Calculated properties

WSnS2Se2 (R3m), at 4.5 GPa; rev-vdW-DF2; mean atomic volume 20 Å³/atom
SnSSe (P63mc); r2SCAN+rVV10; direction-averaged hole mass m<sub>h</sub> (harmonic mean) 0.695 m_0; arithmetic mean of the Voigt and Reuss shear moduli 22.22 GPa; Young's modulus (Voigt–Reuss–Hill average) 54.89 GPa; elastic tensor component C<sub>11</sub> 122.4 GPa; elastic tensor component C<sub>12</sub> 33.73 GPa
orthorhombic BaSi<sub>2</sub>, +1.2% biaxial strain in the (100) plane; GW (G₀W₀@r2SCAN); computed direct band gap 1.540 eV; vs expt.: BaSi2 (Pnma): smallest direct gap = 1.39 eV (film, 500 nm, 295 K, direct absorption edge from photocurrent spectrum)
H-type La<sub>2</sub>Si<sub>2</sub>O<sub>7</sub>, +1.6% uniaxial strain along [010]; MACE-MPA-0 (machine-learned potential); E(ε) − E(0) 1.483 meV per atom; axial stress under uniaxial loading (tensile positive) 2.159 GPa